Simulation summary

| compound | symmetry | expt. | theory | bulk modulus [GPa] |
|---|---|---|---|---|
| W4Ni6Pd5 | Immm | - | r²SCAN | 246 |
| rhombohedral Zr$_{3}$EuC$_{2}$N$_{2}$ | R$\bar{3}$m | - | r²SCAN | 203 |
| monoclinic FeSe$_{2}$ | P2$_{1}$/c | FeSe2 (marcasite-type orthorhombic, Pnnm): bulk modulus = 121.6 GPa (single crystal, 300 K, single-crystal X-ray microdiffraction in diamond anvil cell) | r2SCAN+rVV10 | 129 |
| FrMgSb | Pnma | - | r²SCAN | 12 |